Formula & Space group & Theory & V/N [A^3/atom] & measured \\
\hline
SrCaSn$_2$ & #26 & r²SCAN & 32.7 & - \\
Li$_2$TmScSe$_4$ & #10 & r²SCAN & 21.5 & - \\
Sc$_5$PdIn$_4$ & #123 & r²SCAN & 21.5 & - \\
Y$_6$Mg$_{23}$Ru & #225 & r²SCAN & 24.4 & - \\
VPd2Pt5 & Pbam & r²SCAN & 14.9 & - \\
Sr$_2$CuRuO$_6$ & #12 & r²SCAN & 11.9 & - \\
PdH$_2$I$_4$ & #2 & r²SCAN+rVV10 & 30.2 & - \\
K$_2$VW$_3$O$_{12}$ & #12 & r²SCAN+U & 14.7 & - \\
C$_{16}$H$_{12}$BClN$_2$ & #4 & r²SCAN+rVV10 & 9.6 & - \\
Y6BiAs4 & Cmcm & r²SCAN+rVV10 & 26.4 & - \\
Cu4O(PO4)2 & Pnma & r²SCAN & 11.3 & Cu4O(PO4)2 (P-1): volume = 11.25 Å³/atom (diffraction) \\
K$_3$Cu$_3$Ta$_2$Se$_8$ & #15 & r²SCAN+rVV10 & 26.9 & - \\
Hf$_3$Au$_2$ & #139 & r²SCAN & 20.0 & - \\
GdB$_6$ (gadolinium hexaboride) & #221 & r²SCAN & 9.8 & volume = 9.93 Å³/atom (diffraction) \\
Co2PaO4 & Imma & r²SCAN+U & 11.3 & - \\
Sr$_2$CuAtO$_6$ & #87 & r²SCAN+U & 13.5 & - \\
CeU$_3$O$_8$ & #65 & r²SCAN+U & 13.7 & - \\
IrOF$_2$ & #29 & r²SCAN+rVV10 & 11.2 & - \\
YSc$_4$Hf & #38 & r²SCAN & 25.6 & - \\
C$_{18}$H$_{16}$ClN$_2$OP & #2 & r²SCAN+rVV10 & 10.3 & - \\
FeNi$_{15}$Cu$_4$ & #123 & r²SCAN & 10.7 & - \\
MgZrZn & I4mm & r²SCAN & 19.4 & - \\
V2Pd9Pt & P4/mmm & r²SCAN & 14.7 & - \\
Ba$_4$LaSn$_3$O$_{12}$ & #229 & r²SCAN & 15.6 & - \\
CaAu$_2$Zn$_6$ & #123 & r²SCAN & 17.3 & - \\
NiPd$_5$Cu$_2$ & #55 & r²SCAN & 13.7 & - \\
SnF$_2$ (stannous fluoride) & #12 & r²SCAN+rVV10 & 17.3 & SnF2 (P212121): volume = 18.11 Å³/atom (diffraction) \\
TaNb12Sb3 & Pmmm & r²SCAN & 18.4 & - \\
CeOs$_2$ & #227 & r²SCAN & 18.2 & - \\
LaZnFeSnO$_6$ & #7 & r²SCAN+U & 12.3 & - \\
Bi$_3$InS$_6$ & #160 & r²SCAN+rVV10 & 25.2 & - \\
KNaPuSe$_3$ & #11 & r²SCAN+rVV10 & 28.1 & - \\